crystal, space group, system, theory, remark, result, experiment
trigonal SnPbGe2Te6, P312, (0001) in-plane biaxial strain of +0.5%, r²SCAN+rVV10, -, volume 33.6 Å³ per atom, -
RbNaLi2Se2, P4mm, -, PET-OMat-S (machine-learned potential), without LO-TO splitting, highest zone-center phonon 381 cm⁻¹, -
rhombohedral ScIn3O6, R3, -, SevenNet-0 (machine-learned potential), -, elastic constant C44 56.32 GPa; Poisson's ratio (Hill average) 0.338; longitudinal speed of sound in a polycrystal 6.096 km/s; transverse speed of sound in a polycrystal 3.015 km/s; elastic Debye temperature 428.8 K, -
tetragonal Ta4N3, I4/mmm, under uniaxial strain of +1.6% in the [001] direction, r2SCAN, -, "density of states within about 0.2 eV of the Fermi level 0.269 states/eV per atom; energy relative to the unstrained cell 4.991 meV/atom; uniaxial stress, positive in tension 8.193 GPa", -
Rh3PtB4, C222, -, AM05, -, density of states within about 0.4 eV of the Fermi level 0.625 states/eV per atom, -
monoclinic MoTiSiGe3, C2, (010) in-plane biaxial strain of -1.5%, r2SCAN, -, lattice constant a 4.770 Å; lattice constant b 8.751 Å; lattice constant c 4.883 Å; density 7.277 g/cm³; mean distance to the nearest neighbour 2.524 Å; shortest distance from Si to its first shell of neighbours 2.490 Å, -
tetragonal W2Mo, P4/mmm, -, SCAN, -, computed band gap 0.00 eV, -
ZrIrZnIn, F-43m, +2% uniaxial strain along [110], HSE06, without LO-TO splitting, highest zone-center phonon 207 cm⁻¹, -
Heusler TiCo2Ga, -, -, LDA, -, magnetic moment 0.17 μB per atom, saturation moment per atom = 0.1875 μB
monoclinic ZrSn3Se8, P2/m, -, r²SCAN+rVV10, -, formation energy -0.67 eV per atom, -
Ge5Si, P3m1, -, PBEsol, -, computed smallest direct gap 0.306 eV, -
orthorhombic ScMoN3, Ama2, (100) in-plane biaxial strain of +4.5%, r²SCAN+rVV10, -, volume 13.6 Å³ per atom, -